Calculated properties

Q: What does GFN1-xTB (tight binding) give for rhombohedral Zr2Ti5C3N4 (R3m) (remark: doubtful: the cell isn't fully relaxed)?
A: The average volume per atom is 9.9 Å3/atom.

Task: estimate the HSE12s result for NiZrO3 (R-3).
Answer: net magnetic moment μ 0.40 μB/atom

Task: estimate the DFT (PBEsol) result for orthorhombic Ga4Al3P2As5 (Imm2).
Answer: average volume per atom 22.0 Å3/atom

Task: estimate the MACE-MPA-0 (machine-learned potential) result for AlMoN2 (Pmma).
Answer: frequency of the lowest Γ-point optical mode (negative values denote imaginary frequencies) 125.9 cm⁻¹

Task: estimate the DFT-LDA result for trigonal calcium tin telluride (CaSn2Te3) (P-3m1) (-1% (0001) biaxial strain).
Answer: hole effective mass (harmonic mean over directions) 0.096 m_0, strain energy per atom 1.303 meV/atom and average in-plane stress (σ_xx + σ_yy)/2 (tensile > 0) -0.680 GPa

Task: estimate the DFT (r2SCAN) result for rhombohedral Bi2PS (R-3m).
Answer: average volume per atom 25.0 Å3/atom

Q: What does r2SCAN0 give for Sc3Ga2Al2N7 (R3m) (+1.2% uniaxial strain along [11-20])?
A: The computed energy band gap is 2.78 eV.

Q: What does rev-vdW-DF2 give for h-BN (P63/mmc) (+1.5% uniaxial strain along [1-100], other dimensions held)?
A: The strain energy per atom is 5.279 meV/atom and the tension-positive uniaxial stress is 12.78 GPa.

Q: What does vdW-DF3-opt1 give for orthorhombic Ni3Li3Ga2 intermetallic (Pmmm)?
A: The average volume per atom is 11.7 Å3/atom.

Q: What does DFT (r2SCAN) give for CsMnI3 (Pm-3m)?
A: The average volume per atom is 39.5 Å3/atom.
In experiments on CsMnI3 (P63/mmc), the volume is 40.42 Å³/atom (diffraction).

Task: estimate the DFT (r2SCAN) result for WSiO4 (Pmmm) (Pmm2 order with 50% unlike pairs).
Answer: average volume per atom 9.7 Å3/atom

Task: estimate the DFT (r2SCAN) result for Ni2O3 (Ia-3) (remark: without LO-TO splitting).
Answer: highest optical phonon frequency at Γ 651 cm⁻¹

Task: estimate the DFT (r2SCAN) result for AgAu (R-3m).
Answer: DOS within ~0.2 eV of E_F 0.255 states/eV per atom and average Fermi velocity 14.31 10⁵ m/s

Q: What does DFT (PBEsol) give for Ag7Al (Fmmm) (remark: without LO-TO splitting)?
A: The highest optical phonon frequency at Γ is 206 cm⁻¹.

Task: estimate the hybrid DFT (HSE06) result for trigonal lanthanum aluminum tungsten oxide (LaAlWO6) (P312).
Answer: computed energy band gap 4.61 eV

Task: estimate the DFT (PBEsol) result for Cd5S2Se2Te (C2/m).
Answer: average volume per atom 22.2 Å3/atom

Task: estimate the optB88-vdW result for LiF5 (I41/amd) (remark: doubtful).
Answer: hole effective mass (harmonic mean over directions) 0.836 m_0

Q: What does DFT (r2SCAN) give for Ga2S3 (I41md) (+1% uniaxial strain along [001])?
A: The hole effective mass (harmonic mean over directions) is 0.679 m_0, the strain energy per atom is 0.309 meV/atom and the tension-positive uniaxial stress is 0.532 GPa.

Task: estimate the rev-vdW-DF2 result for monoclinic hafnium titanium selenide (HfTi3Se8) (C2/m) (remark: doubtful: the average over energy may be far from the value at the Fermi level itself, and can even change the other way).
Answer: DOS within ~0.4 eV of E_F 0.287 states/eV per atom

Q: What does DFT (r2SCAN) give for tetragonal Sn5SSe3Te (I4mm) (+1% strain applied along the [001] axis)?
A: The strain energy per atom is 0.565 meV/atom and the tension-positive uniaxial stress is 0.657 GPa.

Task: estimate the PBE0@PBE result for hexagonal barium strontium niobium oxide (Ba3SrNb2O9) (P63/mmc) (+2% (0001) biaxial strain).
Answer: computed minimum direct band gap 5.898 eV

Task: estimate the TASK result for monoclinic scandium copper germanide (Sc2Cu6Ge) (C2/m).
Answer: DOS within ~0.2 eV of E_F 0.437 states/eV per atom

Task: estimate the DFT (r2SCAN) result for FeIr4Al3 (P4/mmm).
Answer: average volume per atom 13.5 Å3/atom

Q: What does CHGNet 0.3.0 (machine-learned potential) give for MgHf4TiNi6 (Imm2) (-0.5% biaxial strain in the (001) plane)?
A: The strain energy per atom is 0.277 meV/atom and the average in-plane stress (σ_xx + σ_yy)/2 (tensile > 0) is -0.552 GPa.

Task: estimate the r2SCAN+D3(BJ) result for 1T-Nb2CS2 (under 1 GPa).
Answer: DOS within ~0.2 eV of E_F 0.283 states/eV per atom

Q: What does hybrid DFT (HSE06) give for Pb2Sn2CdS5 (R3m)?
A: The computed minimum direct band gap is 0.493 eV.

Q: What does hybrid DFT (HSE06) give for trigonal sodium lithium scandium sulfide (NaLiSc2S4) (P3m1)?
A: The computed minimum direct band gap is 3.449 eV and the hole effective mass (harmonic mean over directions) is 0.516 m_0.

Task: estimate the r2SCAN+D4 result for orthorhombic GaB3N4 (Imm2) (under 2 GPa).
Answer: conduction-band effective mass 0.52 m_0

Q: What does rVV10 give for hexagonal CSe2 (P63/mmc)?
A: The DOS within ~0.2 eV of E_F is 0.653 states/eV per atom and the energy difference ΔE with respect to the Cmce phase is 909.1 meV/atom.

Task: estimate the HSE06+D3 result for WMo2Se6 (P-6m2) (-1.5% biaxial strain in the (0001) plane).
Answer: computed energy band gap 1.58 eV

Q: What does DFT (r2SCAN) give for monoclinic copper magnesium aluminum selenide (CuMgAlSe3) (Cm)?
A: The formation enthalpy is -0.97 eV/atom.

Task: estimate the PET-OMat-S (machine-learned potential) result for orthorhombic ZrScRu intermetallic (Pmmm).
Answer: average volume per atom 19.2 Å3/atom